According to WC, cubic LaAlO3 (Pm-3m) (+3% uniaxial strain along [110]) has a calculated smallest direct gap of 3.181 eV. Experimentally, unstrained LaAlO3 (perovskite, R-3c) has a band gap of 5.6 eV.
According to r2SCAN+rVV10, a 2D sheet of ordered VS₁.₅Se₀.₅ (+1% biaxial strain in its plane) has a maximum local spin moment of 1.099 Bohr magnetons.
According to revTPSS, AgLiSn₂ (P-3m1, No. 164) (at 0.5 GPa) has a D(E) averaged from about 0.2 eV below to about 0.2 eV above EF of 0.378 states/eV per atom and a ⟨vF⟩ of 9.686 10⁵ m/s.
At the r2SCAN level, ordered NiGe₀.₅Si₀.₅ (P2₁/m, No. 11) (+1.6% biaxial strain in the (100) plane, other dimensions held) shows a calculated energy band gap of 0.00 eV.
According to LDA, wurtzite aluminum nitride (+1% uniaxial strain along [11-20]) has a calculated smallest direct gap of 4.531 eV. When unstrained AlN (wurtzite, P63mc) is measured, the band gap is 6.0 eV (300 K).
At the PBEsol level, Ga₂NP (R3m, No. 160) shows a formation enthalpy of -0.24 eV per atom.
According to MACE-MPA-0 (machine-learned potential), tungsten tetraboride (WB₄) (Immm, No. 71) has a cell volume per atom of 8.6 Å³/atom. Experiment gives WB4 (P63/mmc) a volume of 7.42 Å³/atom (diffraction).
According to PBEsol, ordered Ga₀.₅Al₀.₅N (R3m, No. 160) has a cell volume per atom of 10.9 Å³/atom.